{"formula": "FeIr4In3", "sg": "P4/mmm", "case": "+1.2% biaxial strain in the (001) plane", "xc": "DFT (r2SCAN)", "volume [Å³ per atom]": 16}
{"formula": "Ba3 O7 Ti2", "sg": "#44", "case": "(010) biaxial strain, ε = -2%", "xc": "rSCAN", "mean electron effective mass [electron masses]": 0.66}
{"formula": "monoclinic Sc2O3", "case": "at a pressure of 1.5 GPa", "xc": "PET-OMat-S (machine-learned potential)", "volume [Å³ per atom]": 11, "experiment": "Sc2O3 (Ia-3) at ambient pressure: volume = 11.96 Å³/atom (diffraction)"}
{"formula": "Na1 Rh1 S2", "sg": "#160", "xc": "RPA@r²SCAN", "formation energy [eV per atom]": -1.0}
{"formula": "Cd1 Hg1 Mg1 Se3", "sg": "#20", "case": "same cell size and shape as MgCdHgS3", "xc": "DFT (r2SCAN)", "elastic Debye temperature [K]": 172.5}
{"formula": "Au2 Sc1 Si2 Y1", "sg": "#156", "case": "at a pressure of 4 GPa", "xc": "DFT (r2SCAN)", "volume [Å³ per atom]": 18}
{"formula": "Co1 Fe1 Mn1 Pt1", "sg": "#119", "case": "same cell size and shape as MnFeCoNi", "xc": "DFT-PBEsol", "longitudinal speed of sound in a polycrystal [km/s]": 6.774, "transverse speed of sound in a polycrystal [km/s]": 3.609, "elastic Debye temperature [K]": 550.6}
{"formula": "Y4SbTe3S", "sg": "Cm", "xc": "DFT-PBEsol", "volume [Å³ per atom]": 29}
{"formula": "Ag1 Fe8", "sg": "#139", "xc": "MACE-MPA-0 (machine-learned potential)", "shear modulus (Hill average) [GPa]": 69.30, "Young's modulus (Hill average) [GPa]": 182.2, "elastic constant C11 [GPa]": 219.8, "elastic constant C12 [GPa]": 137.0, "elastic constant C13 [GPa]": 138.8, "elastic constant C33 [GPa]": 206.3}
{"formula": "As1 Cl3 Zn3", "sg": "#6", "xc": "hybrid DFT (HSE06)", "volume [Å³ per atom]": 26}
{"formula": "Ag6AsPS6", "sg": "R3", "xc": "PBEsol+D3(BJ)", "remark": "doubtful: it relaxed to a cell whose proportions differ from the given one's by over 8%", "volume [Å³ per atom]": 18}
{"formula": "Br2 Fe1 I2 Li1", "sg": "#5", "case": "(001) biaxial strain, ε = -0.75%", "xc": "hybrid DFT (HSE06)", "longest distance from I to its first shell of neighbours [Å]": 2.810, "strain normal to the (001) plane [%]": 0.550}
{"formula": "Cr1 Fe2 Ta4 Ti1", "sg": "#123", "case": "same cell size and shape as Ta4TiNbFe2", "xc": "DFT (r2SCAN)", "remark": "doubtful", "net magnetic moment [μB per atom]": 0.1}
{"formula": "Ge1 Te3", "sg": "#11", "xc": "SOGGA", "remark": "doubtful: it includes the strain energy of another functional's geometry", "formation energy [eV per atom]": 0.0}
{"formula": "MnFe3Si4", "sg": "R3", "case": "+1.6% biaxial strain in the (0001) plane, other dimensions held", "xc": "DFT-PBEsol", "mean distance to the nearest neighbour [Å]": 2.286, "shortest distance from Fe to its first shell of neighbours [Å]": 2.287, "longest distance from Fe to its first shell of neighbours [Å]": 2.790}
{"formula": "S2 Se4 W2 Zr1", "sg": "#156", "xc": "rev-vdW-DF2", "calculated band gap [eV]": 0.0}
{"formula": "Cs2 In1 Sb1", "sg": "#11", "case": "ε_[010] = +0.5%, uniaxial", "xc": "DFT (r2SCAN)", "remark": "doubtful", "mean electron effective mass [electron masses]": 1.03}
{"formula": "Ag2SnS2Te", "sg": "Cmc21", "xc": "hybrid DFT (HSE06)", "formation energy [eV per atom]": -0.3}
{"formula": "C4H14I2CoN2O6", "sg": "P21/c", "xc": "PET-OMat-S (machine-learned potential)", "lowest optical phonon at the zone centre (negative if imaginary) [cm⁻¹]": 26.49}
{"formula": "Ba2SrBr6", "sg": "P-62m", "xc": "hybrid DFT (HSE06)", "bulk modulus [GPa]": 30}
{"formula": "Fe4 Ir3 Ni1", "sg": "#139", "xc": "SevenNet-l3i5 (machine-learned potential)", "remark": "not the ground state; doubtful: it relaxed to a cell whose proportions differ from the given one's by over 8%", "lowest optical phonon at the zone centre (negative if imaginary) [cm⁻¹]": 59.29}
{"formula": "C2H8CaN2O4Te2", "sg": "#14", "case": "at a pressure of 8 GPa", "xc": "rVV10", "calculated band gap [eV]": 2.6}
{"formula": "Co2NiIn3", "sg": "I4/mmm", "case": "I4/mmm order with 56% unlike pairs", "xc": "DFT-PBEsol", "formation energy [eV per atom]": 0.0}
{"formula": "O6 Pb2 Sn1 Zr1", "sg": "#25", "case": "(001) in-plane biaxial strain of +2%, no out-of-plane cell relaxation", "xc": "GW (G0W0@r²SCAN)", "calculated smallest direct gap [eV]": 3.830}